Computed values

Calculations on KYTe₂ (R3̄m) with GGA-PBEsol yield an elastic constant C13 of 18.98 GPa, an elastic constant C33 of 47.62 GPa, an elastic constant C44 of 20.61 GPa, a Poisson's ratio (Hill average) of 0.246, a longitudinal speed of sound in a polycrystal of 3.441 km/s and a transverse speed of sound in a polycrystal of 1.996 km/s.
Calculations on TaIrCo₂ (P4/mmm) with GGA-PBEsol yield an elastic constant C13 of 202.1 GPa, an elastic constant C33 of 445.6 GPa, an elastic constant C44 of 207.8 GPa, a Drude plasma energy (mean over directions) of 4.532 eV, a Drude plasma energy (in the basal plane) of 4.310 eV and a Drude plasma energy (along c) of 4.946 eV.
Calculations on CuAlTe2 (R-3m) with GGA-PBEsol (remark: doubtful) yield an elastic constant C13 of 28.85 GPa.
With GGA-PBEsol, we obtain for Pt2CuAl (P3m1) an elastic constant C13 of 132.1 GPa, an elastic constant C33 of 361.8 GPa, an elastic constant C44 of 58.97 GPa, a Drude plasma energy (mean over directions) of 5.605 eV, a Drude plasma energy (in the basal plane) of 6.417 eV and a Drude plasma energy (along c) of 3.451 eV.
With GGA-PBEsol, we obtain for Os (P63/mmc) (at 3 GPa) an elastic constant C13 of 245.8 GPa, an elastic constant C33 of 916.5 GPa, an elastic constant C44 of 282.3 GPa, a Poisson's ratio (Hill average) of 0.235, a longitudinal speed of sound in a polycrystal of 6.039 km/s and a transverse speed of sound in a polycrystal of 3.556 km/s. Experimentally, Os (P63/mmc) at ambient pressure has a C13 of 217.8 GPa (single crystal, 300 K), a C33 of 819.9 GPa (single crystal, 300 K), a C44 of 259.2 GPa (single crystal, 300 K) and a longitudinal speed of sound of 5750 m/s, or 5.75 km/s (polycrystal, 293 K). Experimentally, Os (hcp, P63/mmc) at ambient pressure has a Poisson's ratio of 0.25 (298 K, annealed) and a transverse speed of sound of 3340 m/s.
With GGA-PBEsol, we obtain for GaB2N2P (I-4m2) (+1.2% biaxial strain in the (001) plane) an elastic constant C13 of 128.6 GPa, an elastic constant C33 of 388.9 GPa, an elastic constant C44 of 188.1 GPa, an energy relative to the unstrained cell of 3.269 meV/atom, a mean in-plane stress, positive in tension of 4.575 GPa and a Poisson's ratio (Hill average) of 0.187.
Calculations on hcp yttrium (P6₃/mmc) with GGA-PBEsol yield an elastic constant C13 of 24.20 GPa, an elastic constant C33 of 83.34 GPa, an elastic constant C44 of 25.88 GPa, a Drude plasma energy (mean over directions) of 4.143 eV, a Drude plasma energy (in the basal plane) of 3.497 eV and a Drude plasma energy (along c) of 5.200 eV. Experimentally, it has a C13 of 20 GPa, a C33 of 76.9 GPa (hexagonal, single crystal, 298 K, adiabatic) and a C44 of 24.3 GPa (hexagonal, single crystal, 298 K).
With optB86b-vdW, we obtain for BeCdSSe (P3m1) an elastic constant C13 of 40.71 GPa, an elastic constant C33 of 156.5 GPa, an elastic constant C44 of 21.74 GPa, a Poisson's ratio (Hill average) of 0.326, a longitudinal speed of sound in a polycrystal of 4.482 km/s and a transverse speed of sound in a polycrystal of 2.275 km/s.
With GGA-PBEsol, we obtain for ScInN₂ (R3̄m) an elastic constant C13 of 101.6 GPa, an elastic constant C33 of 358.0 GPa, an elastic constant C44 of 85.69 GPa, a Poisson's ratio (Hill average) of 0.263, a longitudinal speed of sound in a polycrystal of 7.219 km/s and a transverse speed of sound in a polycrystal of 4.095 km/s.
Calculations on wurtzite zinc(II) oxide (P6₃mc) (-2.25% (0001) biaxial strain) with GGA-PBEsol yield an elastic constant C13 of 126.3 GPa, an elastic constant C33 of 263.5 GPa, an elastic constant C44 of 30.96 GPa, an energy relative to the unstrained cell of 9.203 meV/atom, a mean in-plane stress, positive in tension of -4.879 GPa and a Poisson's ratio (Hill average) of 0.392. Experiment gives unstrained ZnO (P63mc) a C13 of 105.1 GPa (single crystal, 300 K), a C33 of 211 GPa and a Poisson's ratio of 0.34. Experiment gives unstrained ZnO (hexagonal, P63mc) a C44 of 42.5 GPa (single crystal, 293 K).
Calculations on InBN₂ (P4̄m2) with GGA-PBEsol yield an elastic constant C13 of 154.7 GPa, an elastic constant C33 of 428.6 GPa, an elastic constant C44 of 119.3 GPa, a Poisson's ratio (Hill average) of 0.278, a longitudinal speed of sound in a polycrystal of 7.602 km/s and a transverse speed of sound in a polycrystal of 4.213 km/s.
With r²SCAN, we obtain for HfTaC₂ (P4/mmm) an elastic constant C13 of 120.6 GPa, an elastic constant C33 of 646.2 GPa, an elastic constant C44 of 202.6 GPa, a Poisson's ratio (Hill average) of 0.197, a longitudinal speed of sound in a polycrystal of 6.561 km/s and a transverse speed of sound in a polycrystal of 4.030 km/s.
Calculations on HfTiC (R3m) with GGA-PBEsol yield an elastic constant C13 of 72.73 GPa, an elastic constant C33 of 231.3 GPa, an elastic constant C44 of 58.52 GPa, a Drude plasma energy (mean over directions) of 3.724 eV, a Drude plasma energy (in the basal plane) of 3.995 eV and a Drude plasma energy (along c) of 3.110 eV.
Calculations on InAlN₂ (R3m) (+3% (0001) biaxial strain) with GGA-PBEsol yield an elastic constant C13 of 72.50 GPa, an elastic constant C33 of 296.3 GPa, an elastic constant C44 of 65.20 GPa, an energy relative to the unstrained cell of 22.72 meV/atom, a mean in-plane stress, positive in tension of 9.065 GPa and a Poisson's ratio (Hill average) of 0.270.
Calculations on YPS4 (I-4) with GGA-PBEsol yield an elastic constant C13 of 20.15 GPa, an elastic constant C33 of 36.31 GPa, an elastic constant C44 of 17.93 GPa, a Poisson's ratio (Hill average) of 0.264, a longitudinal speed of sound in a polycrystal of 4.128 km/s and a transverse speed of sound in a polycrystal of 2.338 km/s.
Calculations on CsAu3Te2 (P-3m1) with GGA-PBEsol yield an elastic constant C13 of 11.06 GPa, an elastic constant C33 of 11.27 GPa, an elastic constant C44 of 12.51 GPa, a Poisson's ratio (Hill average) of 0.307, a longitudinal speed of sound in a polycrystal of 1.531 km/s and a transverse speed of sound in a polycrystal of 0.808 km/s.